Formula  Symmetry  System  Theory  Remark  Result  experiment
zinc blende CdTe  -  -  Stillinger-Weber (force field)  -  atomic volume 34 Å^3/atom  volume = 34.01 Å³/atom (diffraction)
MoTiN<sub>2</sub>  P-6m2  -  DFT (PBEsol)  -  elastic modulus C<sub>13</sub> 194.4 GPa; elastic modulus C<sub>33</sub> 600.7 GPa; elastic modulus C<sub>44</sub> 153.2 GPa; free-carrier plasma energy averaged over all directions 3.857 eV; Drude plasma frequency for light polarized in the basal plane 4.135 eV; intraband plasma energy for polarisation parallel to the c axis 3.230 eV  -
ordered Mg<sub>0.5</sub>Hg<sub>0.5</sub>S  P-4m2  -  DFT (PBEsol)  doubtful  total (electronic + ionic) dielectric constant 12  -
wurtzite AlN  P6<sub>3</sub>mc  under uniaxial strain of +2% in the [11-20] direction  MEAM (force field)  -  strain energy 1.695 meV atom⁻¹; longitudinal stress in uniaxial tension (+) or compression (−) 2.064 GPa  -